First-principles data

formula	symmetry	system	method	result	measured
AlB2-type YB2	P6/mmm, hexagonal	-	r²SCAN	volume 12.1 A^3/atom	volume 12.12 Å³/atom (diffraction)
graphite (C)	P63/mmc	+4.5% shear strain between [1-100] and [11-20]	r2SCAN+rVV10	strain energy 23.97 meV per atom; shearing stress 20.16 GPa	-
marcasite-type RuSb2	Pnnm	-	GGA-PBEsol	volume 21.0 A^3/atom	volume 21.05 Å³/atom (diffraction)
Cu2AlInTe4	I-4	-	GGA-PBEsol	hole conductivity effective mass (directional harmonic mean) 0.147 m_e; VRH shear modulus G 22.90 GPa; isotropic Young's modulus in the Voigt–Reuss–Hill (VRH) scheme 60.21 GPa; ω_max(Γ) of the simulation cell 297.1 1/cm; excess enthalpy over a mechanical mixture of I-42d CuInTe2 and I-42d CuAlTe2 2.520 meV per atom; Poisson's ratio (Voigt–Reuss–Hill average) 0.314	-